Calculated properties

orthorhombic La2CuO4; r²SCAN+U; average volume per atom 13.7 Å3/atom; vs measured: volume = 13.63 Å³/atom (diffraction)
sodium silver sulfide Na3AgS2 [#167]; DFT-HSE06; average volume per atom 23.5 Å3/atom; vs measured: Na3AgS2 (Ibam): volume = 23.06 Å³/atom (diffraction)
B2 Bi2 Rh6 Sn3 [#189]; DFT-r2SCAN; average volume per atom 17.5 Å3/atom
zirconium platinum silicide Zr2PtSi2 [#71]; DFT-r2SCAN; average volume per atom 16.9 Å3/atom
TaNi6In [P4/mmm]; r²SCAN+rVV10; average volume per atom 12.1 Å3/atom
Sr2Cu2ZrS5 [C2/m]; r²SCAN+rVV10; average volume per atom 20.4 Å3/atom
potassium magnesium oxide K6MgO4 [#186]; r²SCAN+rVV10; average volume per atom 18.1 Å3/atom
manganese bromide MnBr4 [#15]; r²SCAN+U+rVV10; average volume per atom 27.4 Å3/atom
AlSb(BO3)2 [R-3]; DFT-r2SCAN; average volume per atom 9.9 Å3/atom
praseodymium manganese titanium oxide Pr2MnTiO6 [#14]; r²SCAN+U; average volume per atom 12.6 Å3/atom
platinum telluride Pt2Te [#194]; r²SCAN+rVV10; average volume per atom 19.3 Å3/atom
barium manganese iron oxide BaMn2Fe4O11 [#194]; r²SCAN+U; average volume per atom 10.6 Å3/atom